PBE+U run on Ag₅Eu₂Ga₁₇Y₄ [C2/m] finished: largest spin moment on one atom = 6.710 μB
PET-OMat-S (machine-learned potential) run on AlAuIrRu [Pmmm], under 9 GPa finished: volume = 14 Å³/atom
PBE run on zinc-blende InAs [F-43m], +0.75% uniaxial strain along [111] finished: volume = 30 Å³/atom; vs lab value: unstrained InAs (F-43m): volume 27.79 Å³/atom (diffraction)
GFN1-xTB (tight binding) run on GaIn₃N₄ [Pm], uniaxial ε_[010] = +1.6%, ε⊥ = 0 finished: energy relative to the unstrained cell = 1.620 meV/atom, uniaxial stress, positive in tension = 1.975 GPa
r2SCAN run on ThRu3Si2 [P6/mmm] finished: density of states within about 0.2 eV of the Fermi level = 0.544 states/eV per atom
MACE-MPA-0 (machine-learned potential) run on IrPt₇Si₈ [Pm], -1.5% equibiaxial strain in (100) finished: volume = 15 Å³/atom
PBE run on BaLaLi₁₀ [Pmmm], with the lattice vectors of BaLaAg₁₀ finished: computed band gap = 0.0 eV
GFN1-xTB (tight binding) run on GeN₈Si₄Sn [Pm], +2.4% equibiaxial strain in (001) finished: hole mass (harmonic mean over directions) = 2.218 m_e, energy relative to the unstrained cell = 18.60 meV/atom, mean in-plane stress, positive in tension = 4.350 GPa